Simulation summary

crystal & space group & theory & volume [Å³/atom] & expt. \\
\hline
LiCuSiS3 & Cc & r²SCAN+rVV10 & 18 & - \\
Mn2In2Ti4N5 & P-3m1 & r²SCAN & 12 & - \\
MgTa2O6 & I41/amd & HSE06 & 13 & MgTa2O6 (P42/mnm): volume 11.38 Å³/atom (diffraction) \\
monoclinic MoTeSe & C2/m & rev-vdW-DF2 & 24 & - \\